DFT results

Cr2 Ir3 Ti1 (space group No. 12) | r2SCAN meta-GGA | maximum local magnetic moment 2.66 μ_B | μ_0M_s 0.00 T | magnitude of the spin polarization at the Fermi level 0.00 % | energy by which FM order is favored over the best competing order -199 meV per magnetic atom
Au1 F4 (space group No. 43) | r2SCAN+rVV10 | maximum local magnetic moment 0.36 μ_B | μ_0M_s 0.00 T | energy by which FM order is favored over the best competing order -7 meV per magnetic atom
Mn1 Ni1 Si2 Ti2 (space group No. 31) | r2SCAN+rVV10 | maximum local magnetic moment 2.62 μ_B | μ_0M_s 0.00 T | magnitude of the spin polarization at the Fermi level 0.00 % | energy by which FM order is favored over the best competing order -107 meV per magnetic atom
Cu2CoScO5 (space group P21) | r2SCAN+U | maximum local magnetic moment 2.59 μ_B | μ_0M_s 0.00 T | energy by which FM order is favored over the best competing order -16 meV per magnetic atom
CsMn2SbBr2 (space group P222) | r2SCAN+rVV10 | maximum local magnetic moment 4.40 μ_B | μ_0M_s 0.00 T | magnitude of the spin polarization at the Fermi level 67 % | energy by which FM order is favored over the best competing order -227 meV per magnetic atom
B1 Sc2 (space group No. 47) | r2SCAN meta-GGA (remark: the magnetic order is undecided) | maximum local magnetic moment 0.67 μ_B | μ_0M_s 0.09 T | magnitude of the spin polarization at the Fermi level 27 %
Mn1 Ru2 Se5 (space group No. 31) | r2SCAN+rVV10 | maximum local magnetic moment 4.22 μ_B | μ_0M_s 0.00 T | energy by which FM order is favored over the best competing order -149 meV per magnetic atom
cubic perovskite strontium cobaltite | r2SCAN meta-GGA | maximum local magnetic moment 2.17 μ_B | μ_0M_s 0.60 T | magnitude of the spin polarization at the Fermi level 64 % | energy by which FM order is favored over the best competing order 37 meV per magnetic atom [measured: ordered moment = 2.1 μB (cubic perovskite, polycrystal, for Co, electrochemical synthesis), saturation moment per atom = 0.5 μB (cubic perovskite)]
Co2 Ge1 S4 (space group No. 82) | r2SCAN meta-GGA | maximum local magnetic moment 2.21 μ_B | μ_0M_s 0.00 T | energy by which FM order is favored over the best competing order -122 meV per magnetic atom
Co3 Cr1 Y2 (space group No. 166) | DFT (PBEsol) (remark: the magnetic order is undecided) | maximum local magnetic moment 0.62 μ_B | μ_0M_s 0.00 T | magnitude of the spin polarization at the Fermi level 0.00 % | energy by which FM order is favored over the best competing order -2 meV per magnetic atom
BiInNbTe5 (space group P1) | r2SCAN+rVV10 (remark: the magnetic order is undecided) | maximum local magnetic moment 0.13 μ_B | μ_0M_s 0.00 T | magnitude of the spin polarization at the Fermi level 6 % | energy by which FM order is favored over the best competing order 2 meV per magnetic atom
Ca1 Co8 Fe1 Si4 (space group No. 140) | r2SCAN meta-GGA | maximum local magnetic moment 2.59 μ_B | μ_0M_s 0.80 T | magnitude of the spin polarization at the Fermi level 52 % | energy by which FM order is favored over the best competing order 12.4 meV per magnetic atom
Bi1 La1 Si1 V3 (space group No. 25) | r2SCAN meta-GGA | maximum local magnetic moment 1.59 μ_B | μ_0M_s 0.00 T | magnitude of the spin polarization at the Fermi level 0.00 % | energy by which FM order is favored over the best competing order -6 meV per magnetic atom
Ag2 Ir1 O6 W1 (space group No. 2) | r2SCAN meta-GGA (remark: the magnetic order is undecided) | maximum local magnetic moment 0.18 μ_B | μ_0M_s 0.02 T | magnitude of the spin polarization at the Fermi level 33 % | energy by which FM order is favored over the best competing order -1 meV per magnetic atom
Fe10 Ni7 O24 (space group No. 156) | r2SCAN meta-GGA (remark: the magnetic order is undecided) | maximum local magnetic moment 3.84 μ_B | μ_0M_s 0.27 T | magnitude of the spin polarization at the Fermi level 100 % | energy by which FM order is favored over the best competing order -233 meV per magnetic atom
Au1 Cl6 Cs2 Fe1 (space group No. 139) | r2SCAN+U+rVV10 | maximum local magnetic moment 3.91 μ_B | μ_0M_s 0.00 T | energy by which FM order is favored over the best competing order -117 meV per magnetic atom
C3 Li4 Mn2 O15 (space group No. 161) | r2SCAN+U | maximum local magnetic moment 2.62 μ_B | μ_0M_s 0.00 T | energy by which FM order is favored over the best competing order -45 meV per magnetic atom
Cu3 O2 (space group No. 141) | r2SCAN+U | maximum local magnetic moment 0.59 μ_B | μ_0M_s 0.00 T | energy by which FM order is favored over the best competing order -50 meV per magnetic atom
Fe2 Mo1 O6 (space group No. 136) | r2SCAN+U | maximum local magnetic moment 3.96 μ_B | μ_0M_s 0.00 T | energy by which FM order is favored over the best competing order -100 meV per magnetic atom
H5 Pd3 Sc7 (space group No. 186) | r2SCAN meta-GGA (remark: the magnetic order is undecided) | maximum local magnetic moment 0.10 μ_B | μ_0M_s 0.06 T | magnitude of the spin polarization at the Fermi level 0.00 %
Fe1 In2 Se6 Si1 (space group No. 15) | r2SCAN+rVV10 | maximum local magnetic moment 3.32 μ_B | μ_0M_s 0.00 T | energy by which FM order is favored over the best competing order -9 meV per magnetic atom
SrW2Ni (space group I4/mmm) | r2SCAN meta-GGA | maximum local magnetic moment 0.32 μ_B | μ_0M_s 0.00 T | magnitude of the spin polarization at the Fermi level 0.00 % | energy by which FM order is favored over the best competing order -5 meV per magnetic atom
Mn11 Mo2 Ti6 (space group No. 187) | r2SCAN meta-GGA | maximum local magnetic moment 2.77 μ_B | μ_0M_s 0.00 T | magnitude of the spin polarization at the Fermi level 0.00 %
Ge2 Mo1 S7 (space group No. 11) | r2SCAN+rVV10 (remark: the magnetic order is undecided) | maximum local magnetic moment 0.35 μ_B | μ_0M_s 0.00 T | magnitude of the spin polarization at the Fermi level 0.00 % | energy by which FM order is favored over the best competing order -1 meV per magnetic atom
Cu2MoO5 (space group C2/m) | r2SCAN+U (remark: the magnetic order is undecided) | maximum local magnetic moment 0.70 μ_B | μ_0M_s 0.11 T | energy by which FM order is favored over the best competing order -6 meV per magnetic atom
Cu3 Fe2 O6 (space group No. 229) | r2SCAN+U | maximum local magnetic moment 4.02 μ_B | μ_0M_s 0.00 T | energy by which FM order is favored over the best competing order -51 meV per magnetic atom
Ti2Mo3Al5 (space group R-3m) | r2SCAN meta-GGA | maximum local magnetic moment 1.13 μ_B | μ_0M_s 0.23 T | magnitude of the spin polarization at the Fermi level 20 % | energy by which FM order is favored over the best competing order 4 meV per magnetic atom
B4 Mn1 Ta2 (space group No. 71) | r2SCAN meta-GGA | maximum local magnetic moment 3.16 μ_B | μ_0M_s 0.00 T | magnitude of the spin polarization at the Fermi level 0.00 % | energy by which FM order is favored over the best competing order -20 meV per magnetic atom
NiSi (nickel monosilicide) (space group No. 191) | r2SCAN meta-GGA (remark: the magnetic order is undecided) | maximum local magnetic moment 0.09 μ_B | μ_0M_s 0.06 T | magnitude of the spin polarization at the Fermi level 11 %
Au2RuO5 (space group Amm2) | r2SCAN meta-GGA | maximum local magnetic moment 0.80 μ_B | μ_0M_s 0.00 T | magnitude of the spin polarization at the Fermi level 8 %
Co3 In3 P4 (space group No. 6) | r2SCAN+rVV10 (remark: the magnetic order is undecided) | maximum local magnetic moment 0.33 μ_B | μ_0M_s 0.03 T | magnitude of the spin polarization at the Fermi level 15 % | energy by which FM order is favored over the best competing order 0.0 meV per magnetic atom
ScTi3O6 (space group I213) | r2SCAN+U | maximum local magnetic moment 0.73 μ_B | μ_0M_s 0.31 T | energy by which FM order is favored over the best competing order 6 meV per magnetic atom